compound; space group; case; theory; remark; result; experiment
ordered AlP0.5As0.5; Pmn21; uniaxial [010] strain of +1.2%; HSE06; -; "computed minimum direct band gap 2.370 eV; reciprocal of the direction-averaged inverse hole effective mass 0.382 m₀"; -
ZnY2SnN4; I-42m; -; r2SCANh; -; computed minimum direct band gap 2.558 eV; -
ordered Mg0.4Hg0.6Te; I-4m2; -; HSE06; -; computed minimum direct band gap 1.051 eV; -
CaGa4O7; C2/c; strained +1.5% in shear between [100] and [010]; HSE06; doubtful: the cell may not be fully relaxed; computed minimum direct band gap 4.441 eV; -
La3Cu3Sb4; I-43d; at 6 GPa; HSE06; -; "computed minimum direct band gap 0.655 eV; median photon energy of the optical transitions 2.569 eV"; -
γ-Si3N4; Fd-3m; (111)-plane biaxial strain: +3%; r2SCAN; -; computed minimum direct band gap 3.229 eV; unstrained Si3N4 (cubic spinel, Fd-3m): band gap 4.8 eV (powder, soft X-ray absorption and emission spectroscopy)
Ge7STe6; R-3m; -; HSE06; -; computed minimum direct band gap 0.440 eV; -
CClN; I4mm; P = 4 GPa; HSE06+D3; -; computed minimum direct band gap 6.019 eV; -
ordered ZnInAsSe0.5S0.5; Pm; strained +2.25% in shear between [100] and [010]; PBE0; -; "computed minimum direct band gap 1.517 eV; median photon energy of the optical transitions 5.851 eV"; -
ordered InAl0.5Ga0.5Se3; R3m; uniaxial [11-20] strain of -0.75%; rev-vdW-DF2; -; computed minimum direct band gap 0.438 eV; -
Sb2InSe4Cl; C2/m; -; HSE06; -; computed minimum direct band gap 1.800 eV; -
SrAg2Te2; P-3m1; -; GW (G0W0@r2SCAN); -; computed minimum direct band gap 1.798 eV; -
C14H4Br10; P-1; P = 3 GPa; r2SCAN+D3(BJ); -; computed minimum direct band gap 2.649 eV; -
Ca2Ni2O5; P4/mmm; (110)-plane biaxial strain: +1.2%; HSEsol; doubtful; computed minimum direct band gap 0.872 eV; -
ScAgV2O7; C2; ε = -2.4% along [100], all other strain components zero; MS1; -; computed minimum direct band gap 2.323 eV; -
C14H9I; Pnma; at 6 GPa; DD-RSH-CAM; -; computed minimum direct band gap 3.554 eV; -
GeS2; I-42d; (100)-plane biaxial strain: +1%; PBEsol; -; computed minimum direct band gap 2.518 eV; -
Al6N5Sb; R3; -; vdW-DF2; -; computed minimum direct band gap 1.135 eV; -
In2Ga4TeS3Se2; Cm; -; HSE06+D3; -; computed minimum direct band gap 1.986 eV; -
FeSbSe; P21/c; (001)-plane biaxial strain: +1.2%; OFR2; -; computed minimum direct band gap 0.658 eV; -
matlockite-type PbFBr; -; -; WC; -; computed minimum direct band gap 2.375 eV; -
C10H8As3O6V; C2; -; PBEsol; -; computed minimum direct band gap 1.683 eV; -
NaBaSnNbO6; F-43m; -; LDA; -; computed minimum direct band gap 3.333 eV; -
C4S6; P21/c; (010)-plane biaxial strain: -2%; rVV10; -; computed minimum direct band gap 1.563 eV; -
La3Y2LuO9; P3m1; (10-10)-plane biaxial strain: -1.5%; HSE06; -; computed minimum direct band gap 4.999 eV; -
ZrMo2S8; P-3m1; -; DD-RSH-CAM; -; computed minimum direct band gap 1.071 eV; -
LaAg5Se4; C2/m; (100)-plane biaxial strain: +1.6%; HSE12; -; computed minimum direct band gap 0.962 eV; -
CoRhH6; R-3; -; HSE06; -; computed minimum direct band gap 0.886 eV; -
MgCuInTe3; Cm; -; HSE06; -; "computed minimum direct band gap 1.387 eV; Voigt–Reuss–Hill shear modulus 17.70 GPa; modulus of elasticity (Hill average) 46.58 GPa; Poisson's ratio (Voigt–Reuss–Hill average) 0.316; polycrystalline longitudinal sound velocity 3.586 km/s; polycrystalline shear wave velocity 1.861 km/s"; -
ordered Al2Sn0.5Ge0.5Te; I-4; -; HSE06; -; "computed minimum direct band gap 1.529 eV; reciprocal of the direction-averaged inverse hole effective mass 0.224 m₀"; -
AlBNP; C2/m; -; HSE06; -; "computed minimum direct band gap 2.322 eV; reciprocal of the direction-averaged inverse hole effective mass 0.684 m₀"; -
C10H4Br4N2; Cc; P = 2 GPa; r2SCAN+D3(BJ)-ATM; -; computed minimum direct band gap 3.384 eV; -